Computed values

- ZnTe in F-43m: LDA Hill-averaged Poisson ratio 0.294, isotropic aggregate V_P 3.928 km/s, aggregate shear-wave velocity V_S 2.120 km/s, θ_D^el 233.8 K [measured: Poisson's ratio 0.3 (isotropic average of measured elastic constants), longitudinal speed of sound 3.8 km/s (298 K), Debye temperature 223 K (zincblende, from elastic constants, low-temperature limit)]
- BaFeF4 in Cmc21: r²SCAN magnetic moment per atom 0.00 μB per atom
- BiIn2SbTe6, two-dimensional crystal, +2% uniaxial strain along a shortest lattice vector: PBE (remark: doubtful) ionisation energy 5.20 eV
- ScB3N4 in P-6m2: rev-vdW-DF2 DOS within ~0.2 eV of E_F 0.168 states/eV per atom
- Zr3V2CN4 in R-3m, on the lattice of Ti3V2CN4: LDA average nearest-neighbour interatomic distance 2.053 Å, ⟨d⟩ from the Zr site to its 6 NNs 2.127 Å
- ordered RuGe0.25Si0.75 in R3: PBE (remark: doubtful: it includes the strain energy of another functional's geometry) ΔH_f -0.49 eV/atom
- NaLa2FeO6 in R-3, -1% biaxial strain in the (11-20) plane: SevenNet-0 (machine-learned potential) strain energy 0.716 meV per atom, ⟨σ_∥⟩ (tension positive) -1.019 GPa
- La2BiFeO6 in R-3: PBEsol (remark: doubtful) magnetic moment per atom 0.49 μB per atom